Calculated properties

fluorapatite (calcium fluoride phosphate); PBE; formation energy from the elements -3.0 eV per atom [experiment: formation enthalpy = -13744 kJ/mol for Ca10(PO4)6F2 (apatite, 298.15 K)]
CuAl2-type dimanganese boride; vdW-DF-cx; cell length a 5.027 Å; c 4.090 Å [experiment: a = 5.148, c = 4.208 Å (CuAl2 type, X-ray diffraction)]
cubic magnesium stannide; rev-vdW-DF2; shear modulus (isotropic average) 28.9 GPa; Young's modulus of a randomly oriented polycrystal 70.5 GPa; effective isotropic Poisson ratio 0.218; C$_{11}$ 74.1 GPa; C$_{12}$ 25.5 GPa; C$_{13}$ 25.5 GPa [experiment: shear modulus = 34.2 GPa (single crystal, isotropic average of measured single-crystal elastic constants), C11 = 82.4 GPa, C12 = 20.8 GPa (sound velocities)]
Y-Ga compound YGa (Cmcm); BLYP; net magnetic moment μ 0.0 μB/atom
beryllium carbide (Fm-3m); HSE06+D3; bulk elastic modulus 225 GPa
iron disilicide (Cmce); OFR2; calculated VBM–CBM gap 0.8 eV [experiment: band gap = 0.81 eV (beta (orthorhombic), single crystal, 70 K, optical transmission)]
CaGa2O4 (Pna21); B3LYP; cell length a 10.410 Å; b-axis length 7.856 Å; c 9.267 Å [experiment: a = 10.189, b = 7.725, c = 9.032 Å (diffraction, on the paper's own axes)]
La-Rh compound LaRh (Cmcm); HSE06+D3; formation energy from the elements -0.9 eV per atom [experiment: formation enthalpy = -113 kJ/mol (298 K, high temperature calorimetry)]
IrAs3 (Im-3); vdW-DF3-opt2; formation energy from the elements -0.4 eV per atom
barium yttrium zinc oxide (BaY$_{2}$ZnO$_{5}$) (Pnma); PBE; volume per atom 14 A^3/atom [experiment: volume = 13.81 Å³/atom (diffraction)]
barium manganese antimonide (BaMn$_{2}$Sb$_{2}$) (I4/mmm); HSE06; calculated minimum direct energy gap 1.12 eV [experiment: band gap = 0.41 eV (tetragonal ThCr2Si2-type, four-probe electrical resistivity)]
K2CuGa3Se6 (C2/c); r2SCAN0; formation energy from the elements -1.1 eV per atom
molybdenum oxydichloride (C2/m); PBE; m$_{spin}$(Mo) 0.00 μB
tetragonal zircon BiVO4 (I41/amd); B3LYP; C$_{33}$ 276 GPa; C$_{44}$ 37.9 GPa; C$_{66}$ 12.4 GPa
lanthanum nickel carbide (Amm2); r²SCAN; volume per atom 14 A^3/atom
ScMn$_{2}$ Laves phase; RPBE; formation energy from the elements -0.1 eV per atom
fcc strontium; LAK; cell length a 6.116 Å [experiment: a = 6.08 Å (fcc, 298 K)]
rhodium; AM05; longitudinal sound velocity 6.49 km s⁻¹; transverse elastic wave velocity 3.73 km s⁻¹; Debye temp. 517 K [experiment: longitudinal speed of sound = 6 km/s, transverse speed of sound = 3470 m/s, Debye temperature = 480 K (low-temperature value)]
Cs2AgBiBr6 (Fm-3m); revPBE+D3; highest zone-center phonon frequency with LO-TO splitting 173 cm^-1
bismuthinite (bismuth sulfide); HSE06+D3; calculated minimum direct energy gap 1.92 eV [experiment: Bi2S3 (Pnma): smallest direct gap = 1.7 eV (electrodeposited film)]
RbCoF3 (Pm-3m); HSE06+D3 (remark: in its own antiferromagnetic order); net magnetic moment μ 0.0 μB/atom
uranium tetraboride (P4/mbm); HSE06+D3; volume per atom 10 A^3/atom [experiment: volume = 9.96 Å³/atom (diffraction)]
gadolinium aluminate perovskite (Pnma); r²SCAN; crystal cohesive energy 6.80 eV per atom
cadmium ferrite (CdFe$_{2}$O$_{4}$); r2SCAN+rVV10; crystal cohesive energy 4.78 eV per atom